DFT results

| Compound | Space group | Method | V/N [Å³/atom] | measured |
|---|---|---|---|---|
| rhombohedral Ca2Ni6SiC | R-3m, No. 166 | r2SCAN meta-GGA | 13.6 | - |
| rhombohedral TaRh5Ga4 | R-3m, No. 166 | r2SCAN meta-GGA | 14.1 | - |
| Ba2PtGa | Amm2 | r2SCAN+rVV10 | 31.8 | - |
| tetragonal CuBe2GaS4 | I-4, No. 82 | HSE06 hybrid DFT | 16.4 | - |
| monoclinic RbBiSiS4 | P21/c, No. 14 | r2SCAN meta-GGA | 27.3 | volume = 26.63 Å³/atom (153 K, diffraction) |
| ZrGe16Si15S48 | P1 | r2SCAN+D4 | 23.7 | - |
| triclinic Ag16Al15SbSe8S24 | P1, No. 1 | HSE06 hybrid DFT | 22.5 | - |
| NbPtGe | Pnma | r2SCAN meta-GGA | 16.0 | - |
| Hg2CdSe3 | Imm2 | r2SCAN meta-GGA | 29.3 | - |
| triclinic Ni7MoO16 | P-1, No. 2 | r2SCAN+U+rVV10 | 10.1 | - |
| cubic Ti3Zn3N | Fd-3m, No. 227 | r2SCAN meta-GGA | 13.2 | - |
| tetragonal La2Rh2In | P4/mbm, No. 127 | r2SCAN+rVV10 | 23.0 | - |
| triclinic AgCu15Ga16Te16S16 | P1, No. 1 | r2SCANh | 22.8 | - |
| Sr2Cu3O5 | Cmmm | r2SCAN meta-GGA | 13.2 | - |
| triclinic CsK15Bi8Cl40 | P1, No. 1 | HSEsol | 27.3 | - |
| rhombohedral Ba2Mg15Al2 | R-3m, No. 166 | r2SCAN+rVV10 | 25.2 | - |